Calculated properties

At the DFT (PBEsol) level, Sr2HfTiO6 (P4/m) (uniaxial strain ∥ [001]: -1.5%) shows a unit-cell parameter a of 5.620 angstrom, a cell length c of 3.993 angstrom, a density of 6.552 g/cm^3, a nearest-neighbor distance averaged over all atoms of 2.098 angstrom, a shortest center-to-vertex distance in the Sr coordination polyhedron of 2.612 angstrom and a longest Sr–X distance (X = first-shell neighbor) of 3.039 angstrom.
According to DFT (PBEsol), Cu3Ti-type Cu3Sn (+3.6% equibiaxial strain in (001)) has a unit-cell parameter a of 4.417 angstrom, a cell parameter along the b axis of 5.640 angstrom, a cell length c of 4.561 angstrom, a density of 9.043 g/cm^3, a nearest-neighbor distance averaged over all atoms of 2.591 angstrom and a shortest center-to-vertex distance in the Sn coordination polyhedron of 2.669 angstrom. Experimentally, Cu3Sn (Pmmn) has a = 4.32, b = 5.49, c = 4.74 Å (diffraction, on the paper's own axes). Experimentally, unstrained Cu3Sn (orthorhombic Cu3Ti type, Pmmn) has a density of 8.9 g/cm³.
At the DFT (r2SCAN) level, HfTi6N7 (C2/m) (uniaxial strain ∥ [001]: -1.6%) shows a unit-cell parameter a of 13.26 angstrom, a cell parameter along the b axis of 3.042 angstrom, a cell length c of 7.310 angstrom, a density of 6.834 g/cm^3, a nearest-neighbor distance averaged over all atoms of 2.105 angstrom and a shortest center-to-vertex distance in the N coordination polyhedron of 2.069 angstrom.
According to DFT (PBE), BiSbSe3 (Cc) (+1% equibiaxial strain in (100)) has a unit-cell parameter a of 10.79 angstrom, a cell parameter along the b axis of 8.043 angstrom, a cell length c of 7.388 angstrom, a density of 6.116 g/cm^3, a nearest-neighbor distance averaged over all atoms of 2.714 angstrom and a shortest center-to-vertex distance in the Sb coordination polyhedron of 2.671 angstrom.
According to DFT (PBE), La4Ni3O8 (I4/mmm) (+2% biaxial strain in the (001) plane) has a unit-cell parameter a of 4.045 angstrom, a cell length c of 26.04 angstrom, a density of 6.702 g/cm^3, a nearest-neighbor distance averaged over all atoms of 2.188 angstrom, a shortest center-to-vertex distance in the La coordination polyhedron of 2.381 angstrom and a longest La–X distance (X = first-shell neighbor) of 2.658 angstrom. When unstrained La4Ni3O8 (I4/mmm) is measured, a = 3.971, c = 26.106 Å (diffraction).
At the DFT (PBE) level, Ti2Ru3Al3 (P-4m2) shows a unit-cell parameter a of 3.788 angstrom, a cell length c of 8.155 angstrom, a density of 6.809 g/cm^3, a nearest-neighbor distance averaged over all atoms of 2.667 angstrom, a shortest center-to-vertex distance in the Ti coordination polyhedron of 2.650 angstrom and a longest Ti–X distance (X = first-shell neighbor) of 2.921 angstrom.
According to DFT (PBEsol), Ge3Si3N8 (R-3m) has a unit-cell parameter a of 5.633 angstrom, a cell length c of 13.88 angstrom, a density of 5.412 g/cm^3, a nearest-neighbor distance averaged over all atoms of 1.884 angstrom, a shortest center-to-vertex distance in the Ge coordination polyhedron of 1.869 angstrom and a longest Ge–X distance (X = first-shell neighbor) of 1.962 angstrom.
According to DFT (r2SCAN), bct tin (I4/mmm) (+2.4% equibiaxial strain in (110)) has a unit-cell parameter a of 3.517 angstrom, a cell length c of 4.483 angstrom, a density of 7.120 g/cm^3, a nearest-neighbor distance averaged over all atoms of 3.296 angstrom, a shortest center-to-vertex distance in the Sn coordination polyhedron of 3.296 angstrom and a longest Sn–X distance (X = first-shell neighbor) of 3.517 angstrom. Experimentally, unstrained Sn (I4/mmm) has a = 3.182, c = 5.831 Å (diffraction). Experimentally, unstrained Sn (body-centred tetragonal, I41/amd) has a density of 7.28 g/cm³.
At the DFT (r2SCAN) level, TiNb3O8 (Immm) (-2% biaxial strain in the (001) plane) shows a unit-cell parameter a of 5.822 angstrom, a cell parameter along the b axis of 6.593 angstrom, a cell length c of 6.933 angstrom, a density of 5.672 g/cm^3, a nearest-neighbor distance averaged over all atoms of 1.955 angstrom and a shortest center-to-vertex distance in the Ti coordination polyhedron of 1.935 angstrom.
At the DFT (PBE) level, CuAu-I GaAlAs2 shows a unit-cell parameter a of 4.062 angstrom, a cell length c of 5.732 angstrom, a density of 4.328 g/cm^3, a nearest-neighbor distance averaged over all atoms of 2.483 angstrom, a shortest center-to-vertex distance in the Ga coordination polyhedron of 2.491 angstrom and a longest Ga–X distance (X = first-shell neighbor) of 2.491 angstrom.
According to DFT (PBE), BaSnO2S (P4/mmm) (at 2.5 GPa) has a unit-cell parameter a of 4.249 angstrom, a cell length c of 4.998 angstrom, a density of 5.889 g/cm^3, a nearest-neighbor distance averaged over all atoms of 2.376 angstrom, a shortest center-to-vertex distance in the O coordination polyhedron of 2.125 angstrom and a longest O–X distance (X = first-shell neighbor) of 2.125 angstrom.
According to DFT (PBE), hexagonal GdH3O3 (+0.5% equibiaxial strain in (0001)) has a unit-cell parameter a of 6.447 angstrom, a cell length c of 3.609 angstrom, a density of 5.324 g/cm^3, a nearest-neighbor distance averaged over all atoms of 1.187 angstrom, a shortest center-to-vertex distance in the Gd coordination polyhedron of 2.463 angstrom and a longest Gd–X distance (X = first-shell neighbor) of 2.814 angstrom. In experiments on unstrained GdH3O3 (P63/m), a = 6.345, c = 3.63 Å and the density is 5.56 g/cm³.
At the DFT (PBEsol) level, SnGe3S4 (Cmmm) shows a unit-cell parameter a of 7.715 angstrom, a cell parameter along the b axis of 10.89 angstrom, a cell length c of 3.844 angstrom, a density of 4.780 g/cm^3 and a nearest-neighbor distance averaged over all atoms of 2.687 angstrom.
At the DFT (PBEsol) level, YNi2Si2 (I4/mmm) shows a unit-cell parameter a of 3.926 angstrom, a cell length c of 9.443 angstrom, a density of 5.989 g/cm^3, a nearest-neighbor distance averaged over all atoms of 2.428 angstrom, a shortest center-to-vertex distance in the Y coordination polyhedron of 3.026 angstrom and a longest Y–X distance (X = first-shell neighbor) of 3.070 angstrom. Experiment gives it a = 3.959, c = 9.55 Å (diffraction).
According to DFT (PBE), HfNb4N5 (I4/mmm) (under 3 GPa) has a unit-cell parameter a of 3.113 angstrom, a cell length c of 22.52 angstrom, a density of 9.436 g/cm^3, a nearest-neighbor distance averaged over all atoms of 2.197 angstrom, a shortest center-to-vertex distance in the Nb coordination polyhedron of 2.200 angstrom and a longest Nb–X distance (X = first-shell neighbor) of 2.404 angstrom.
According to DFT (r2SCAN), Co2PtNiSi4 (Pm) has a unit-cell parameter a of 5.146 angstrom, a cell parameter along the b axis of 3.336 angstrom, a cell length c of 5.825 angstrom, a density of 8.037 g/cm^3, a nearest-neighbor distance averaged over all atoms of 2.279 angstrom and an angle β between the conventional lattice vectors a and c of 90.32 °.